Compound; Symmetry; Case; Method; Remark; Highest zone-center phonon frequency [cm⁻¹]; experiment
C₈H₄As₂; P2₁/c, no. 14; -; rVV10; without LO-TO splitting; 3102; -
magnesium titanium oxide (Mg₆TiO₈); Fm3̄m, no. 225; +1% uniaxial strain along [001]; PBEsol; without LO-TO splitting; 648; -
As1 Ca1 Co2 P1; I4mm, no. 107; -; MACE-MPA-0 (machine-learned potential); "doubtful: it relaxed to a cell whose proportions differ from the given one's by over 8%; without LO-TO splitting"; 336; -
ordered LaNiSn₀.₅Si₀.₅As; P4mm, no. 99; -; PBEsol; without LO-TO splitting; 361; -
Rb2CuAuCl2Br4; I4/mmm; -; SevenNet-l3i5 (machine-learned potential); without LO-TO splitting; 383; -
Rb3 Si1 Te3; C2/m, no. 12; -; SevenNet-0 (machine-learned potential); without LO-TO splitting; 367; -
Lu4SbSe3; I4/mmm; -; HSE06; without LO-TO splitting; 204; -
cobalt silver germanide (Co₂AgGe₄); R3̄m, no. 166; -; PBEsol; without LO-TO splitting; 256; -
lead zinc mercury telluride (Pb₃ZnHg₂Te₆); Cmmm, no. 65; -; MACE-MPA-0 (machine-learned potential); without LO-TO splitting; 176; -
C10H9NO2; P21; at 2 GPa; PET-OMAD-S+D3(BJ) (machine-learned potential); without LO-TO splitting; 3130; -
intermetallic Sr₂NiPd; P6₃/mmc, no. 194; -; PBEsol; without LO-TO splitting; 233; -
barium titanium phosphide (BaTiP₂); R3̄m, no. 166; -; rev-vdW-DF2; without LO-TO splitting; 295; -
RuNiAl2; P4/mmm; -; MACE-MPA-0 (machine-learned potential); without LO-TO splitting; 375; -
intermetallic Pt₂NiCu₅; C2/m, no. 12; -; EAM (force field); without LO-TO splitting; 275; -
titanium niobium nitride (TiNbN); P4/nmm, no. 129; -; PBEsol; without LO-TO splitting; 610; -
intermetallic Sc₂CoIn; P4/mmm, no. 123; -; MACE-MPA-0 (machine-learned potential); without LO-TO splitting; 226; -
CdZnTe2; R3m; -3% biaxial strain in the (0001) plane; bond-order (force field); without LO-TO splitting; 237; -
Na2 O6 S1 Zr1; R3̄, no. 148; -; MACE-MPA-0 (machine-learned potential); without LO-TO splitting; 776; -
Al1 Cd1 P1 Te1; R3m, no. 160; -; PBEsol; without LO-TO splitting; 372; -
barium lanthanum aluminum oxide (BaLaAlO₄); Imma, no. 74; -; SevenNet-0 (machine-learned potential); without LO-TO splitting; 560; -
C1 Cr3 N5 Ti3; P3m1, no. 156; -; MACE-MPA-0 (machine-learned potential); without LO-TO splitting; 577; -
B1 Ca1 N1 O5; P3₁21, no. 152; -; SevenNet-l3i5 (machine-learned potential); without LO-TO splitting; 1217; -
intermetallic Sc₂FeAg; P4/mmm, no. 123; -; SevenNet-0 (machine-learned potential); without LO-TO splitting; 250; -
ordered Hf₀.₂₅Zr₀.₇₅Sb₀.₅P₀.₅; P3m1, no. 156; -; PBEsol; without LO-TO splitting; 387; -
titanium telluride (TiTe₅); Cmmm, no. 65; -; MACE-MPA-0 (machine-learned potential); without LO-TO splitting; 181; -
magnesium gallium tin nitride (MgGa₂SnN₄); Pmm2, no. 25; -; PBEsol; without LO-TO splitting; 752; -
intermetallic NiCo₆Al; P4/mmm, no. 123; -; PBEsol; without LO-TO splitting; 357; -
SnSSe; P63mc; +1% biaxial strain in the (0001) plane; PET-OMat-S+D3(BJ) (machine-learned potential); without LO-TO splitting; 316; -
intermetallic Cr₇Ga₃; C2/m, no. 12; -; PBEsol; "doubtful; without LO-TO splitting"; 328; -
gallium sesquioxide; Pbca, no. 61; -; r2SCAN; without LO-TO splitting; 718; Ga2O3 (monoclinic beta, C2/m): highest zone-centre phonon = 766.9 cm⁻¹ (single crystal, 293 K, polarized micro-Raman)
intermetallic Nb₃Ni₄; I4/mmm, no. 139; -; MACE-MPA-0 (machine-learned potential); without LO-TO splitting; 204; -
intermetallic RhCo₃Ni₂Pt₆; I4/mmm, no. 139; -; r2SCAN; "doubtful; without LO-TO splitting"; 248; -